Task: estimate the DFT-PBE result for MgCoO₂ (magnesium cobalt oxide) in Cm, #8 (remark: not the ground state).
Answer: largest single-site spin moment (m_max) 2.352 μB

Task: estimate the DFT-PBE result for B2 CoAl in Pm-3m (remark: doubtful).
Answer: average v_F 2.923 10⁵ m/s

Task: estimate the DFT-r2SCAN result for Cs2BaSnBr2Cl4 in I4/mmm.
Answer: mass per unit volume 3.367 g/cc, average nearest-neighbour interatomic distance 3.102 Å, a 8.161 Å, length of lattice vector c 12.19 Å and ⟨d_NN⟩ (Ba site, 6-fold coordination) 3.033 Å

Task: estimate the WC result for GaAlSb₂ (gallium aluminum antimonide) in P4̄m2, #115 (+3% axial strain in the [110] direction).
Answer: frequency of the lowest Γ-point optical mode (negative values denote imaginary frequencies) 55.86 cm⁻¹

Q: What does DFT-r2SCAN give for vacancy-ordered double perovskite cesium hexaiodoplatinate?
A: The average volume per atom is 43.0 Å3/atom.
In experiments on it, the volume is 40.73 Å³/atom (diffraction).

Task: estimate the DFT-PBE result for AuAlO₂ (gold aluminum oxide) in R3̄m, #166 (pressure: 1.5 GPa).
Answer: average volume per atom 11.2 Å3/atom

Q: What does rSCAN give for LaPd₂Sb₂ (lanthanum palladium antimonide) in P4/nmm, #129 (+1% (100) biaxial strain)?
A: The density of states within about 0.2 eV of the Fermi energy is 0.370 states/eV per atom.

Task: estimate the MACE-MPA-0 (machine-learned potential) result for AlIn2GaO6 in R3.
Answer: average volume per atom 11.2 Å3/atom

Q: What does LAK give for Nb₂WSnSe₈ (niobium tungsten tin selenide) in Imm2, #44 (remark: doubtful: it includes the strain energy of another functional's geometry)?
A: The heat of formation is -0.44 eV per atom.

Q: What does DFT-PBE give for InAlCdO₄ (indium aluminum cadmium oxide) in R3m, #160 (lattice parameters set to InAlZnO₄ values)?
A: The average nearest-neighbour interatomic distance is 1.944 Å and the ⟨d_NN⟩ (Cd site, 4-fold coordination) is 2.103 Å.

Task: estimate the CHGNet 0.3.0 (machine-learned potential) result for GeSi2O6 in C222 (-2.4% biaxial strain in the (001) plane).
Answer: strain energy per atom 5.386 meV/atom and mean in-plane stress σ_∥ (positive = tensile) -2.408 GPa

Q: What does DFT-r2SCAN give for SnSiS in P4/nmm, #129?
A: The density of states within about 0.2 eV of the Fermi energy is 0.245 states/eV per atom.

Task: estimate the DFT-HSE06 result for 2H-copper indium oxide in P6₃/mmc, #194.
Answer: computed direct band gap 2.445 eV

Q: What does HSE06@PBE give for wurtzite zinc(II) oxide in P6₃mc, #186?
A: The computed band gap is 2.58 eV.
In the lab, it shows a band gap of 3.37 eV (wurtzite, bulk).

Q: What does DFT-PBEsol give for HfSnSiGeO8 in Imm2?
A: The heat of formation is -2.39 eV per atom.

Task: estimate the SevenNet-l3i5 (machine-learned potential) result for Al₃As₂Sb in Cm, #8.
Answer: modulus of rigidity (Hill average) 26.42 GPa, isotropic Young's modulus in the Voigt–Reuss–Hill (VRH) scheme 69.09 GPa, Poisson's ratio (Voigt–Reuss–Hill average) 0.308, calculated Vickers hardness (empirical relation) 3.989 GPa, polycrystalline longitudinal elastic wave velocity v_l 5.040 km/s and isotropic aggregate V_S 2.656 km/s

Q: What does Stillinger-Weber (force field) give for HgZn₃S₃Se in Pm, #6?
A: The bulk modulus is 75 GPa.

Task: estimate the SevenNet-l3i5 (machine-learned potential) result for TiTaNbC₃ (titanium tantalum niobium carbide) in I4mm, #107.
Answer: average volume per atom 11.0 Å3/atom

Task: estimate the DFT-PBEsol result for KLaNb₂O₆ (potassium lanthanum niobium oxide) in P4/mmm, #123.
Answer: density of states within about 0.2 eV of the Fermi energy 0.287 states/eV per atom

Q: What does DFT-PBEsol give for Zr₂CN in P4/mmm, #123 (lattice parameters set to Ti₂CN values) (remark: without LO-TO splitting)?
A: The highest phonon wavenumber at q = 0 (without LO–TO splitting) is 736 cm⁻¹.

Task: estimate the PET-MAD-S 1.6 (machine-learned potential) result for Li₂HfWO₆ (lithium hafnium tungsten oxide) in P4/m, #83.
Answer: frequency of the lowest Γ-point optical mode (negative values denote imaginary frequencies) -252.4 cm⁻¹

Q: What does PBE0 give for ScGaN₂ (scandium gallium nitride) in P4/mmm, #123 (remark: doubtful: it includes the strain energy of another functional's geometry)?
A: The total-energy difference E − E(ordered R3̄m) is 59.13 meV/atom.

Q: What does PBE+U give for Y₂Ni₂O₅ (yttrium nickel oxide) in Pbam, #55?
A: The average volume per atom is 11.5 Å3/atom.

Task: estimate the DFT-PBEsol result for intermetallic PtNiCu₂ in R3m, #160 (+1% (101̄0) biaxial strain).
Answer: density of states within about 0.2 eV of the Fermi energy 0.878 states/eV per atom, average v_F 3.545 10⁵ m/s, spin polarisation in the vicinity of the Fermi level -45.66 %, largest single-site spin moment (m_max) 0.379 μB, strain energy per atom 2.542 meV/atom and mean in-plane stress σ_∥ (positive = tensile) 3.376 GPa

Q: What does DFT-PBE give for HfTaC2 in R3m (on the lattice of TiTaC2)?
A: The average nearest-neighbour interatomic distance is 2.033 Å and the ⟨d_NN⟩ (Hf site, 4-fold coordination) is 2.112 Å.

Task: estimate the DFT-PBEsol result for GeSi₆C in Cm, #8.
Answer: density of states within about 0.2 eV of the Fermi energy 0.074 states/eV per atom

Q: What does DFT-r2SCAN give for intermetallic PtCu in P4/mmm, #123 (pressure: 6 GPa)?
A: The density of states within about 0.2 eV of the Fermi energy is 0.774 states/eV per atom and the average v_F is 4.472 10⁵ m/s.

Task: estimate the GLLB-SC result for Ge₂SeTe in Cm, #8 (-1% (010) biaxial strain).
Answer: directional harmonic mean hole mass ⟨1/m_h*⟩⁻¹ 0.230 m_e

Task: estimate the DFT-PBE result for Pb₂TiHfO₆ (lead titanium hafnium oxide) in Pmm2, #25 (remark: doubtful).
Answer: directional harmonic mean hole mass ⟨1/m_h*⟩⁻¹ 0.492 m_e

Task: estimate the DFT (LDA) result for K₂AgMnF₆ (potassium silver manganese fluoride) in Fm3̄m, #225 (remark: doubtful: it includes the strain energy of another functional's geometry).
Answer: heat of formation -2.65 eV per atom

Task: estimate the Stillinger-Weber (force field) result for hexagonal zinc(II) selenide (+2% biaxial strain in (0001), no Poisson relaxation).
Answer: strain energy per atom 8.415 meV/atom and mean in-plane stress σ_∥ (positive = tensile) 2.972 GPa

Q: What does CHGNet 0.3.0 (machine-learned potential) give for Heusler InFeCo₂?
A: The average volume per atom is 13.4 Å3/atom.
In experiments on it, the volume is 11.67 Å³/atom (diffraction).